ReZrSe4 (rhenium zirconium selenide) (Cmmm) | r²SCAN+rVV10 | net magnetic moment μ: 0.3 μ_B/atom
Y4Sb3Bi (Cmmm) | r²SCAN | length of lattice vector a: 8.825 Å | b lattice parameter: 12.48 Å | cell length c: 4.410 Å | D_calc: 6.359 g cm⁻³ | nearest-neighbor distance averaged over all atoms: 3.109 Å
CaSbO3 (R-3) | HSE06 | length of lattice vector a: 5.803 Å | cell length c: 14.01 Å | D_calc: 5.116 g cm⁻³ | nearest-neighbor distance averaged over all atoms: 2.090 Å | min. Ca–1NN distance: 2.321 Å | longest Ca bond length in the first coordination shell: 2.575 Å
Rb4ZnCdGeSn (Cm) | HSE06 | E_form: -0.1 eV per atom
Ti7FeN2 (titanium iron nitride) (Fm-3m) | PBEsol (remark: not the ground state; without LO-TO splitting) | highest Γ-point phonon frequency: 654 cm⁻¹
lanthanum zirconate (C2/m) | SevenNet-l3i5 (machine-learned potential) | volume: 19 Å^3/atom [expt.: La2Zr2O7 (Fd-3m): volume 14.26 Å³/atom (diffraction)]
intermetallic ZrAl6 (C2/m), keeping the TiAl6 lattice | PET-OMAD-S (machine-learned potential) | bulk modulus: 105 GPa
Sr2MnNbO6 (strontium manganese niobium oxide) (Fm-3m), input cell with Fm-3m symmetry | r²SCAN | E_form: -3.0 eV per atom
Al2TeO6 (P-31m), (11-20) biaxial strain, ε = +3% | PBEsol (remark: doubtful) | harmonic mean of the directional hole effective masses: 0.767 mₑ
CuKRb2Cs2Sb2 (R-3m) | TASK | calculated direct band gap: 2.650 eV
La2Pt2CuAuZn4 (P-4m2), +2.25% uniaxial strain along [110] | WC | mean density of states in a window of roughly ±0.2 eV centred on EF: 0.560 states/eV per atom
intermetallic Sr2Pt3AuGa4 (P-4m2) | SevenNet-l3i5 (machine-learned potential) | E_form: -0.8 eV per atom